Calculated properties

compound; space group; system; theory; remark; result; experiment
naphthalene (C₁₀H₈); -; -; rVV10; -; formation energy from the elements -0.10 eV/atom; formation enthalpy 78.53 kJ/mol (298.15 K, combustion calorimetry)
Np; Im-3m; -; HSE06 hybrid DFT; -; "DOS near E_F (about ±0.2 eV) 2.280 states/eV per atom; ⟨v_F⟩ 4.215 10⁵ m/s; energy relative to the Pnma phase 830.6 meV atom⁻¹"; -
caesium lithium tungstate; #82; -; GW (G0W0 from HSE06); -; computed minimum vertical band gap 7.424 eV; -
NiCa₂O₄; #139; FM; r2SCAN meta-GGA; -; atomic volume 11.4 Å³ per atom; -
Ag₃P₁₁; #8; at a pressure of 4.5 GPa; HSE06 hybrid DFT; -; computed bandgap 1.36 eV; -
ZrGeSi2O8; Pm; -; LAK; -; CBM effective mass 0.80 m₀; -
Pd₉ScMg₂; #166; at a pressure of 4 GPa; r2SCAN meta-GGA; -; "length of lattice vector a 5.120 Å; c lattice constant 26.20 Å; ρ_calc 8.806 g/cm^3; average nearest-neighbor distance ⟨d_NN⟩ 2.672 Å; d_min(Sc–first shell) 2.956 Å; maximum first-shell bond length around scandium 2.956 Å"; -
C₂₀H₂₈Br₂O₄; #14; -; optB86b-vdW; -; computed minimum vertical band gap 3.806 eV; -
Mo₃Ni₂O₈; #186; +2% strain applied along the [0001] axis; r2SCAN meta-GGA; doubtful: a label or description may not fit the structure that was computed; net magnetic moment μ 0.31 μB per atom; -
AlCo₄Nb; #216; -; DFT (PBEsol); -; computed bandgap 0.00 eV; -
Hg3Cd3SSe5; P3m1; -; PET-OMat-S (machine-learned potential); -; formation energy from the elements -0.39 eV/atom; -
Cu₇Fe; #139; in the unit cell of FePd₇; DFT (PBEsol); -; net magnetic moment μ 0.40 μB per atom; -
3R-calcium digermanide; #166; -; PBEsol+D3; -; atomic volume 23.0 Å³ per atom; -
lanthanum yttriate; #148; at a pressure of 9 GPa; AM05; -; atomic volume 14.7 Å³ per atom; -
Fe13Ni; Amm2; -; r2SCAN meta-GGA; doubtful: it relaxed to a cell whose proportions differ from the given one's by over 8%; "DOS near E_F (about ±0.4 eV) 0.747 states/eV per atom; electron spin polarization in an energy window around E_F -65.05 %; maximum atom-resolved spin moment 2.925 μB"; -
Ga₄Rh₂Zr₃; #174; at a pressure of 16 GPa; r2SCAN+SOC; -; DOS near E_F (about ±0.2 eV) 0.266 states/eV per atom; -
Mg₂CaP₂; #139; -; B3PW91; -; computed bandgap 1.47 eV; -
NiY₂O₄; #139; in the unit cell of La₂NiO₄; HSE06 hybrid DFT; -; computed bandgap 2.92 eV; -
perovskite strontium ferrate(IV); -; +1% equibiaxial strain in (111); PBEsol+DMFT; -; "largest long-lived d-shell local moment in the paramagnetic state 3.729 μB; max. instantaneous d moment 3.893 μB"; -
C₁₆H₁₀ZnN₄O₂; #2; at a pressure of 6 GPa; rVV10; -; atomic volume 8.2 Å³ per atom; -
Cs2PbCl5Br; I4mm; -; mBEEF; doubtful; orientationally averaged effective hole mass (harmonic average) 1.844 m₀; -
Co5Ni3Cu2; Amm2; -; optPBE-vdW; -; "DOS near E_F (about ±0.2 eV) 1.099 states/eV per atom; electron spin polarization in an energy window around E_F -71.52 %; maximum atom-resolved spin moment 1.649 μB"; -
TlBa₂PCl₂; #187; -; DFT-LDA; -; lowest optical phonon frequency at Γ (imaginary shown as negative) 31.50 cm-1; -
Hg2Zn3Te5; R3m; -; HSE06 hybrid DFT; -; computed bandgap 0.97 eV; -